* PtGe4 [P4/nbm], (001) surface plane, 9.7 Å film: rev-vdW-DF2 workfunction 4.74 eV
* TiMoC [P3m1], (11-20) surface plane, 4.5 Å film: LDA workfunction 3.83 eV
* WSn2 [P6_222], (0001) surface plane, 15.0 Å film: PBEsol workfunction 4.28 eV
* Te (tellurium), film with its surfaces parallel to the (10-11) planes, about 15 Å thick, with Se for the outermost Te: PBEsol workfunction 5.61 eV
* Cu (copper), film with its surfaces parallel to the (0001) planes, about 13 Å thick, with Rh for the outermost Cu: LDA workfunction 5.78 eV
* WIrO4 [Cmmm], (010) surface plane, 10.0 Å film: PBEsol workfunction 4.78 eV
* Pd (palladium), film with its surfaces parallel to the (001) planes, about 14 Å thick, with Cu for the outermost Pd: PBE workfunction 4.50 eV
* CoPt, film with its surfaces parallel to the (001) planes, about 9 Å thick ({10-10} on the underlying hexagonal axes), with Rh for the outermost Pt: PBE workfunction 4.88 eV
* SnMoS2Se2 [Cm], 2D sheet, 2 layers: r2SCAN workfunction 5.66 eV
* ZrTe2 (zirconium ditelluride) [P-3m1], 2D sheet, 1 layer: PBE+D3(BJ) workfunction 4.84 eV
* graphite (carbon) [P6_3/mmc], 2D sheet, 3 layers: LDA workfunction 4.51 eV [lab value: C (graphene, P63/mmc): work function 4.39 eV (monolayer, threshold X-PEEM)]
* bcc iron [Im-3m], (111) surface plane, 4.0 Å film: PBEsol workfunction 4.02 eV [lab value: work function 4.81 eV ((111) face)]
* MnNiAs [F-43m], (110) surface, 4.0 Å film: r2SCAN workfunction 4.35 eV
* SnCuS2 [P4mm], 2D sheet, 3 layers: rev-vdW-DF2 (remark: doubtful) workfunction 4.37 eV
* RuCuAl4 [I422], (100) surface plane, 5.9 Å film: PBEsol workfunction 4.27 eV
* LaY [R3m], (11-20) surface plane, 5.5 Å film: PBE workfunction 2.80 eV
* Hf3C2N [C2/m], (100) surface plane, 6.8 Å film: PBEsol workfunction 3.12 eV
* TaSnS4 [P2/m], 2D sheet, 1 layer: PBE+D3(BJ) workfunction 5.52 eV
* pyrite-type copper diselenide, (001) surface plane, 6.1 Å film: PBE workfunction 5.19 eV
* WC-type tantalum nitride, (11-20) surface plane, 10.2 Å film: PBEsol workfunction 4.50 eV [lab value: TaN (phase not stated): work function 4.3 eV (film, approximate, gate metal)]
* LiAg2 [P-3m1], (0001) surface plane, 20.5 Å film: rSCAN workfunction 4.04 eV
* CuCrS2 [R3m], (11-20) surface, 5.2 Å film: PBE workfunction 4.89 eV
* delafossite copper indium oxide [R-3m], (10-10) surface plane, 5.8 Å film: PBE+D3(BJ) workfunction 5.53 eV
* Th2Cu [I4/mcm], (101) surface plane, 11.1 Å film: r2SCAN workfunction 3.15 eV